When A15 V3Ir (Pm-3n) is calculated with DFT (PBE), the formation energy is -0.50 eV per atom.
We ran r2SCAN+D3 on tetragonal LiYF4 (I41/a) and found that its calculated band gap is 8.97 eV. Measurements on it find a band gap of 10.3 eV (scheelite, single crystal).
We ran r2SCAN+D3 on orthorhombic Cs2AgVS4 (Fddd) and found that its calculated band gap is 1.62 eV.
We ran hybrid DFT (HSE06) on hexagonal IrSi3 (P63mc) and found that its lattice constant a is 4.727 Å and its lattice constant c is 6.338 Å. In the lab, it shows a = 4.35, c = 6.63 Å (hexagonal).
When barite-type SrSO4 is calculated with revPBE, the electronic permittivity is 2.69.
When barite-type BaCrO4 is calculated with DFT-LDA, the volume is 14.2 Å³ per atom. Experimentally, it has a volume of 15.38 Å³/atom (diffraction).
When orthorhombic NbSbO4 (Pna21) is calculated with RPBE, the formation energy is -1.96 eV per atom.
When monoclinic Ga4SnSe7 (Pc) is calculated with r2SCANh, the calculated least direct gap is 2.75 eV. In the lab, it shows a band gap of 2.55 eV (monoclinic, single crystal).